DFT results

[r2SCAN] Na2CuAsS4 in I-42m, No. 121: calculated band gap = 1.03 eV
[HSE06] Mg4PdGa in I422, No. 97: lowest optical phonon at the zone centre (negative if imaginary) = 114.4 cm⁻¹
[r2SCAN] GdNiAs in P63/mmc, No. 194: formation energy = -1.14 eV/atom
[HSE06] IrPdGe in P-62m, No. 189: calculated band gap = 0.00 eV
[PBEsol] VGaF6 in R-3, No. 148, +0.75% biaxial strain parallel to (0001): volume = 12.3 Å³/atom
[HSE06] HfMo5 in P4/mmm, No. 123 (remark: without LO-TO splitting): highest zone-center phonon frequency = 288 cm-1
[PBEsol] Cu2CdSiS3Se in Cm, No. 8: volume = 19.4 Å³/atom
[PBEsol] L12 MnPt3 in Pm-3m, No. 221, +1.6% (110) biaxial strain, out-of-plane dimension fixed: lowest optical phonon at the zone centre (negative if imaginary) = 114.2 cm⁻¹
[DD-RSH-CAM] InPS4 in I-4, No. 82, under uniaxial strain of +1.5% in the [001] direction, other dimensions fixed: calculated band gap = 4.02 eV; vs measured: unstrained InPS4 (I-4): band gap = 3.44 eV
[PBEsol] Au2In3Sn in R3m: lowest optical phonon at the zone centre (negative if imaginary) = 31.78 cm⁻¹, resistivity from phonons at 300 K (in the basal plane) = 11.12 μΩ cm, resistivity from phonons at 300 K (along c) = 10.98 μΩ cm, electron-phonon coupling constant λ = 0.427, electrons' mean free path at 300 K = 11.85 nm
[optPBE-vdW] YHf2 in R-3m, No. 166: formation energy = 0.12 eV/atom
[PBEsol] Mg3Pt2Au in P4/mmm, No. 123: volume = 16.0 Å³/atom
[optB88-vdW] Ca2SeH2 in P-3m1: calculated band gap = 1.56 eV
[r2SCAN] phenacite-type Ge3N4, +3.6% [1-100]/[11-20] shear strain: static dielectric constant = 9.4; vs measured: Ge3N4 (amorphous): static permittivity = 8 (CVD film)
[HISS] NaBrCl2 in R-3m, No. 166 (remark: doubtful: it relaxed to a cell whose proportions differ from the given one's by over 8%; without LO-TO splitting): highest zone-center phonon frequency = 301 cm-1
[PBEsol] ZrGeC2 in P3m1, No. 156: lowest optical phonon at the zone centre (negative if imaginary) = 118.5 cm⁻¹